Simulation summary

- Ti2Ag (space group #139): vdW-DF3-opt2 lattice constant a 2.910 Å, lattice constant c 11.932 Å; vs experiment: a = 2.95 Å (MoSi2 type (C11b))
- alpha-WCl6: vdW-DF-cx lattice constant a 6.128 Å, lattice constant c 16.857 Å; vs experiment: a = 6.1, c = 16.71 Å (α)
- antifluorite K2S: PBE0 lattice constant a 7.406 Å; vs experiment: a = 7.406 Å (anti-fluorite, 298 K)
- haydeeite (Cu3Mg(OH)6Cl2): DFT-LDA lattice constant a 6.100 Å, lattice constant c 5.610 Å; vs experiment: a = 6.273, c = 5.747 Å (293 K, diffraction)
- CdP4 (space group #14): BEEF-vdW lattice constant a 5.360 Å, lattice constant b 5.218 Å, lattice constant c 7.732 Å, cell angle β 99.37 degrees; vs experiment: a = 5.27, b = 5.19, c = 7.66 Å (X-ray diffraction, on the paper's own axes)
- LuCd4O(BO3)3 (space group #8): MS2 lattice constant a 7.909 Å, lattice constant b 15.682 Å, lattice constant c 3.442 Å, cell angle β 99.71 degrees
- layered perovskite Sr2RuO4 (space group I4/mmm): r²SCAN0 lattice constant a 3.865 Å, lattice constant c 12.661 Å; vs experiment: a = 3.864, c = 12.73 Å (100 K, synchrotron powder XRD)
- pyrite-type RuO2: hybrid DFT (HSE06) lattice constant a 4.847 Å; vs experiment: a = 4.859 Å (time-of-flight neutron powder diffraction)
- PbBrF (space group #129): RPBE (remark: it relaxed far from the starting structure) lattice constant a 4.178 Å, lattice constant c 10.362 Å; vs experiment: a = 4.18, c = 7.59 Å
- Ba2ZnV2O8 (space group P21/c): revPBE lattice constant a 8.316 Å, lattice constant b 16.622 Å, lattice constant c 6.204 Å, cell angle β 90.08 degrees
- B2 ScIr: BEEF-vdW lattice constant a 3.235 Å; vs experiment: a = 3.205 Å (CsCl type)
- ZnTe (space group F-43m): B3LYP lattice constant a 6.250 Å; vs experiment: a = 6.102 Å (zincblende)
- Ca4Al6WO16 (space group #217): PBE+D3 (remark: D3 may have made this false) lattice constant a 9.383 Å; vs experiment: a = 9.29 Å (diffraction)
- B2 CsI: rVV10 lattice constant a 4.545 Å; vs experiment: a = 4.56 Å (CsCl type (B2), 298 K)
- WAl4 (space group Cm): PBE0 lattice constant a 5.242 Å, lattice constant b 17.734 Å, lattice constant c 5.212 Å, cell angle β 99.86 degrees
- BiTeI (space group P3m1): AM05 (remark: it relaxed far from the starting structure) lattice constant a 4.367 Å, lattice constant c 10.385 Å; vs experiment: a = 4.31, c = 6.83 Å (CdI2 type (C6))